According to GGA-PBE, a W_Ti center (next to 6 Se) in ordered TiS0.5Se1.5 (P3m1, #156) (1/8 substitution) has a N(E) within ~0.4 eV of EF of 0.523 states/eV per atom.
At the GGA-PBE level, ordered Sc0.8In0.2N (I4/m, #87) shows a volume per atom of 11.8 A^3/atom.
According to GGA-PBEsol, ordered InAs0.5Sb0.5 (P3m1, #156) has a lattice parameter along the a axis of 4.450 Å, a lattice parameter c of 7.324 Å, a crystal density of 5.636 g/cc, a mean NN distance of 2.689 Å and a shortest nearest-neighbor distance of 2.644 Å.
At the HSE06@PBE level, a two-dimensional (2D) nanosheet of Bi2OS2 (P4/nmm, #129) (1L) shows a valence band maximum below the vacuum level of 5.22 eV.
At the GGA-PBE level, B2 CoFe(110) surface (Pm-3m, #221) (5.9 Å thick film) shows a work function Φ of 4.87 eV.
At the r2SCAN+rVV10 level, Mo2Ti(010) surface (Fmmm, #69) (4.6 Å thick film) shows a N(E) within ~0.2 eV of EF of 1.485 states/eV per atom.
At the GGA-PBE level, Al3As2P (Cmc21, #36) shows a hole conductivity effective mass (directional harmonic mean) of 0.333 m_e, a shear modulus (VRH average) of 40.80 GPa, an E_Hill of 103.0 GPa, a highest Gamma-point phonon wavenumber of the calculated cell of 410.3 cm-1 and a ΔH_mix relative to AlP (P63mc) and AlAs (P63mc) of 2.555 meV per atom.
At the r²SCAN level, MgO2Pd(10-10) surface (R-3m, #166) (5.3 Å thick film) shows a work function Φ of 5.28 eV.
According to rev-vdW-DF2, a Mo_Se^{0} center (site 2 of 4) in ordered W0.75Mo0.25Se2 (P-6m2, #187) (36 atoms/cell) has a calculated energy gap between occupied and unoccupied states of 0.000 eV.
At the rev-vdW-DF2 level, a two-dimensional (2D) nanosheet of γ-InSe (R3m, #160) (N = 3 layers) shows a valence band maximum below the vacuum level of 5.66 eV.
According to LDA, GeSiTi(010) surface (Fdd2, #43) (4.3 Å thick film) has a specific surface energy of 1.87 J m⁻².
At the LAK level, Al2F9In (P-3m1, #164) shows an E_f of -3.59 eV atom⁻¹.
According to SevenNet-0 (machine-learned potential), AsNbO4 (Pna21, #33) has a volume per atom of 14.1 A^3/atom.
At the PET-MAD-S 1.6 (machine-learned potential) level, a Cd_Na center (site 4 of 6) in N3Na3W (Cc, #9) (1/12 substitution) shows a substitution energy of 1.02 eV.
According to rev-vdW-DF2, a sheet of WMoO6 (Pm) (2 layers) has a cleaving energy of 0.32 J m⁻².
At the AM05 level, ordered Mg0.8Cd0.2Se(11-20) surface (R3m, #160) (6.4 Å thick film) (remark: doubtful: it includes the strain energy of another functional's geometry) shows a specific surface energy of 0.49 J m⁻².
When SeTl (I4/mcm) is measured, the band gap is 0.75 eV (tetragonal). At the GLLB-SC level, tetragonal SeTl shows a calculated electronic band gap of 0.59 eV.
At the LDA level, a two-dimensional (2D) nanosheet of S3Sb8Se6Te3 shows a mean NN distance of 2.664 Å, a separation of the outermost nuclei along the surface normal of 10.88 Å, a lattice parameter along the a axis of 3.978 Å, a b of 11.16 Å, an average nearest-neighbor distance around Te (CN = 2) of 2.907 Å and an average nearest-neighbor distance around S (CN = 2) of 2.620 Å.
According to r²SCAN, carrollite (Co2CuS4) has a N(E) within ~0.4 eV of EF of 0.462 states/eV per atom.
Experiment gives CTa (phase not stated) a mean surface energy of 1.29 J/m² (1373 K). According to GGA-PBEsol, rock salt CTa(110) surface (7.9 Å thick film) has a specific surface energy of 3.67 J m⁻².
At the r²SCAN level, D03 Fe3Ga(110) surface (6.0 Å thick film) shows a work function Φ of 4.76 eV.
According to GGA-PBE, a Cd_Ga center in GaO3Sc (R3c, #161) (1/8 substitution) has a lattice parameter along the a axis of 5.270 Å, a lattice parameter c of 14.18 Å, an average nearest-neighbor distance at the 6-coordinate dopant site of 2.289 Å and a volume change per atom of 3.166 %.
At the PBE+D3(BJ) level, a two-dimensional (2D) nanosheet of NbS4W (Pmmn, #59) (1L) shows a mean NN distance of 2.422 Å, a separation of the outermost nuclei along the surface normal of 3.149 Å, a lattice parameter along the a axis of 3.243 Å and a b of 5.629 Å.
According to PBE+D3(BJ), V substituting for Zr in ZrWS4 (P-6m2) (1 in 4) has a lattice parameter along the a axis of 3.286 Å, a lattice parameter c of 12.01 Å, an average nearest-neighbor distance at the 6-coordinate dopant site of 2.375 Å and a volume change per atom of -3.158 %.
According to PBE+D3(BJ), a two-dimensional (2D) nanosheet of ordered GaTe0.5Se0.5 (R3m, #160) (1L) has a cleaving energy of 0.31 J m⁻².
At the PW91 level, an As_Se center (site 3 of 4) in MgSSe4Zn4 (Cm, #8) (1/12 substitution) (remark: doubtful: the moment doesn't fit the electron count, so bands are partly filled on this k-mesh) shows a calculated max. energy gap near EF of 0.876 eV and a calculated energy gap between occupied and unoccupied states of 0.000 eV.
Experimentally, the (100) surface of Ga2O3 (C2/m) has an electron affinity of 4 eV (single crystal, (100) face, photoemission spectroscopy). According to r²SCAN, beta-Ga2O3(100) surface (11.9 Å thick film) has an electron affinity (EA) of 4.51 eV.
Experiment gives undoped Ba2CaO6W (I4/m) a band gap of 3.6 eV (powder, diffuse reflectance). According to r²SCAN, a Ba_Ca^{0} center in Ba2CaO6W (I4/m, #87) (40 atoms/cell) has a calculated max. energy gap near EF of 3.260 eV and a calculated energy gap between occupied and unoccupied states of 3.260 eV.
At the GGA-PBE level, the (11-20) surface of ZnGeN2 (P3m1) (8.0 Å film) shows a valence band maximum below the vacuum level of 5.20 eV.
According to r²SCAN, the (010) surface of CoPd2Ni3 (Amm2) (5.6 Å film) has a work function Φ of 4.71 eV.
At the GGA-PBEsol level, the (100) surface of CoNi2Si6 (Immm) (7.6 Å film) shows a N(E) within ~0.2 eV of EF of 0.260 states/eV per atom.
According to GGA-PBEsol, a Fe_Cu center in AlCu (R-3m, #166) (1/16 substitution) has a N(E) within ~0.4 eV of EF of 0.383 states/eV per atom, a degree of spin polarisation around EF of -8.53 %, a total spin magnetic moment of the cell of 1.574 μB and a maximum local spin moment of 1.567 μB.